Calculated properties

InZrLu₂ (P4/mmm); LDA (VWN); density of states within about 0.2 eV of the Fermi level: 0.976 states/eV per atom; mean Fermi velocity: 3.229 10⁵ m/s
MgBa₂Sb₂ (Cmc2₁); PET-MAD-S 1.6 (machine-learned potential); bulk modulus: 30 GPa
γ-Si₃N₄ (Fd3̄m), sheared by +5.4% between the [001] and [110] axes; DFT-HSE06; computed smallest direct gap: 4.043 eV [measured: unstrained Si3N4 (cubic spinel, Fd-3m): band gap = 4.8 eV (powder, soft X-ray absorption and emission spectroscopy)]
RuTa₃ (P4/mmm); DFT-PBEsol; volume: 16.5 Å³/atom
Zn₃CdBe₂Te₆ (P3m1); DFT-r2SCAN; static dielectric constant: 9.9
AuGeAs₂ (C2/m), (100) plane strained biaxially by +2%; DFT-PBEsol; density of states within about 0.2 eV of the Fermi level: 0.314 states/eV per atom; mean Fermi velocity: 9.041 10⁵ m/s; energy relative to the unstrained cell: 8.248 meV/atom; mean in-plane stress, positive in tension: 3.271 GPa
Cu₄SSeTe₂ (P3m1); MACE-MPA-0 (machine-learned potential); volume: 22.4 Å³/atom
CaYIrRh3 (R3m); CHGNet 0.3.0 (machine-learned potential) (remark: without LO-TO splitting); highest zone-center phonon: 200 cm-1
Bi₂InTlS₄ (R3̄m), 1:1 superlattice; PET-OMat-S (machine-learned potential); shear modulus (Hill average): 18.73 GPa; Young's modulus (Hill average): 49.14 GPa; elastic constant C11: 73.40 GPa; elastic constant C12: 25.95 GPa; elastic constant C13: 34.63 GPa; elastic constant C33: 55.42 GPa
Au₄Ca₃SrSb₄ (Fmm2); PET-OMAD-S (machine-learned potential); formation energy: -0.79 eV/atom
Nb2GeC MAX phase (P63/mmc), on the lattice of Nb2AuC; DFT-HSE06; computed band gap: 0.00 eV [measured: unstrained Nb2GeC (P63/mmc): band gap = 0 eV (a metal, no gap)]
PdPtTa₂ (Cmmm), (001) plane strained biaxially by +0.5%; DFT-r2SCAN; density of states within about 0.2 eV of the Fermi level: 0.606 states/eV per atom; mean Fermi velocity: 5.664 10⁵ m/s; energy relative to the unstrained cell: 1.212 meV/atom; mean in-plane stress, positive in tension: 2.493 GPa
LiScSSe (Cc); DFT-HSE06; highest zone-centre vibration of the computed cell: 352.8 cm⁻¹
AuCuPt₂ (I4/mmm); DFT-HSE06; computed band gap: 0.00 eV
Cd2HgZnTe4 (P3m1); Stillinger-Weber (force field); bulk modulus: 46 GPa
C54 TiSi₂ (Fddd), under uniaxial strain of +2.4% in the [100] direction; DFT-HSE06; volume: 14.1 Å³/atom [measured: unstrained TiSi2 (Fddd): volume = 14.14 Å³/atom (diffraction)]
Ga₂Na₂O₂SSe (Pm), (001) biaxial strain, ε_∥ = +2%, ε_⊥ = 0; HISS; computed smallest direct gap: 4.035 eV
BaSrPd2Ga2Sn4 (Amm2); PET-OMat-S (machine-learned potential); lowest optical phonon at the zone centre (negative if imaginary): 57.49 cm⁻¹
Ga₂Ru (Fddd), under 3 GPa pressure; PET-MAD-S 1.6 (machine-learned potential); lowest optical phonon at the zone centre (negative if imaginary): 80.04 cm⁻¹
Cs₂HSeI (P2₁/m); DFT-PBEsol (remark: without LO-TO splitting); highest zone-center phonon: 2292 cm-1
YGaO2S (P4mm); DFT-r2SCAN (remark: doubtful); hole mass (harmonic mean over directions): 0.764 m_e
In₆AlAs₆Bi (R3m); PET-MAD-S 1.6 (machine-learned potential) (remark: without LO-TO splitting); highest zone-center phonon: 298 cm-1
CsAgC2 (P4/mmm); RPA@r²SCAN; formation energy: 0.29 eV/atom
BaAgAuSiSe4 (C2); PET-OMat-S (machine-learned potential); bulk modulus: 28 GPa